According to r²SCAN, Ba4CrCuF12 [C2/m, #12] has a largest spin moment on one atom of 2.864 μB.
At the LAK level, FeO6Sr2Ta [P4/mmm, #123] (under biaxial strain of +3% in the (001) plane) shows a largest spin moment on one atom of 4.198 μB.
According to PBEsol, RbRh3O6 [C2/m] (on the lattice of RbCo3O6) has a largest spin moment on one atom of 0.419 μB.
At the r²SCAN level, MgO10P2V2 [C2/m, #12] (under uniaxial strain of +2% in the [010] direction) shows a largest spin moment on one atom of 1.048 μB, an energy relative to the unstrained cell of 3.589 meV/atom and a uniaxial stress, positive in tension of 5.185 GPa.
At the AM05 level, AgCr2Se4 [Fd-3m, #227] (ferromagnetic alignment) shows a largest spin moment on one atom of 2.869 μB.
According to PBE, V6FeNi6 [R-3m] has a largest spin moment on one atom of 0.310 μB.
According to HSE06, Sr2RuMnO6 [I4/m] (remark: not the ground state) has a largest spin moment on one atom of 3.269 μB.
According to HSE06, AlCl6Ni [C2/m, #12] (under biaxial strain of +1.5% in the (100) plane) has a largest spin moment on one atom of 0.990 μB.
At the HSE06 level, CrO4Sc [I41/amd, #141] (starting from the I41/amd structure) shows a largest spin moment on one atom of 1.001 μB.
According to HSEsol, Cr3NbHf2N6 [P3m1] (at 7.5 GPa) has a largest spin moment on one atom of 2.652 μB.
When CrLiS2 (P-3m1) at ambient pressure is measured, the ordered moment is 2.26 μB (for Cr, powder neutron diffraction). At the r²SCAN level, CrLiS2 [C2/m, #12] (pressurized to 6 GPa) shows a largest spin moment on one atom of 2.816 μB.
As measured, unstrained Mn2O3 (Pbca) has an ordered moment of 3.5 μB (for Mn, 2 K, neutron powder diffraction). According to HSE06, manganic oxide [R-3, #148] (under biaxial strain of -2% in the (0001) plane) has a largest spin moment on one atom of 4.671 μB.
According to HSE06, Al2Pd5U [I4/mmm, #139] (under biaxial strain of +2.25% in the (110) plane) (remark: doubtful: the result may have an error that comes from the set-up or the analysis) has a largest spin moment on one atom of 1.916 μB.
Experimentally, unstrained O6V2W (P42/mnm) has an ordered moment of 0.9 μB (for V, neutron powder diffraction). At the HSE06 level, inverse trirutile O6V2W (under uniaxial strain of +1.5% in the [100] direction) shows a largest spin moment on one atom of 1.630 μB.
At the PBEsol level, Ti5Co4Al [P4/mmm] shows a largest spin moment on one atom of 0.557 μB.
Experiment gives NiMoO4 (C2/m) an ordered moment of 1.45 μB (for Ni, 1.5 K, neutron powder diffraction). At the PBEsol level, wolframite-type nickel(II) molybdate [P2/c, #13] (ferromagnetic alignment) shows a largest spin moment on one atom of 1.457 μB.
At the HLE16 level, CrPRu [Pnma, #62] (under biaxial strain of +2.4% in the (001) plane) shows a largest spin moment on one atom of 4.043 μB.
According to r²SCAN+rVV10, Mn2V3AlS8 [R-3m] has a largest spin moment on one atom of 4.207 μB.
As measured, unstrained CsVCl3 (CsNiCl3 type, P63/mmc) has an ordered moment of 1.9 μB (single crystal, for V, extrapolated to 0 K). At the PBEsol+U level, cesium trichlorovanadate(II) [P63/mmc, #194] (under biaxial strain of +1% in the (0001) plane) (remark: doubtful: the run may have ended in a false, metastable or unconverged electronic or spin state) shows a largest spin moment on one atom of 2.044 μB.
At the r²SCAN+SOC level, Br6CrCs2In [Fm-3m, #225] (remark: not the ground state) shows a largest spin moment on one atom of 3.095 μB and a largest orbital moment on one atom, in size of 0.012 μB.
At the HSE06 level, cesium tetrafluoromanganate(II) [Fmmm, #69] shows a largest spin moment on one atom of 4.626 μB.
According to LDA, Br6Ca2Mn [R-3, #148] has a largest spin moment on one atom of 4.229 μB.
At the HSE06 level, NbO6V2 [P42/mnm, #136] (fixed NbMo2O6 cell) shows a largest spin moment on one atom of 1.452 μB.
At the r²SCAN+rVV10 level, Ba2HO3V [Immm, #71] (pressurized to 3 GPa) (remark: doubtful: the result may have an error that comes from the set-up or the analysis) shows a largest spin moment on one atom of 1.453 μB.
At the revPBE0 level, Ag2CuFeO8P2 [P-4, #81] (under uniaxial strain of +3% in the [001] direction) (remark: doubtful: it relaxed to a cell whose proportions differ from the given one's by over 8%) shows a largest spin moment on one atom of 3.552 μB, an energy relative to the unstrained cell of 0.787 meV/atom and a uniaxial stress, positive in tension of 0.587 GPa.
According to PBEsol, a two-dimensional crystal of copper dichloride (uniaxial ΔL/L0 = +1.2% along the in-plane direction orthogonal to a shortest lattice vector) has a largest spin moment on one atom of 0.464 μB, an energy relative to the unstrained cell of 0.036 meV/atom and a uniaxial stress, positive in tension of 0.117 N/m.
According to PBEsol+SOC, F6ReSr [R-3m, #166] has a largest spin moment on one atom of 2.366 μB and a largest orbital moment on one atom, in size of 0.112 μB.
According to HSEsol, CaCr2O5 [P21/m] (remark: not the ground state) has a largest spin moment on one atom of 1.688 μB.
At the HISS level, Co4FePt [P6/mmm, #191] shows a largest spin moment on one atom of 3.370 μB.
At the PBEsol+U level, Li2MnGeSe4 [I-42m] (spins 120° spiral) shows a largest spin moment on one atom of 4.578 μB and an energy relative to the parallel start of -2.633 meV per Mn atom.
At the PBEsol+U level, Ba2CuO6U [I4/m, #87] shows a largest spin moment on one atom of 0.543 μB.
At the r²SCAN level, BaCu3O4 [Cmmm, #65] (remark: doubtful) shows a largest spin moment on one atom of 0.526 μB.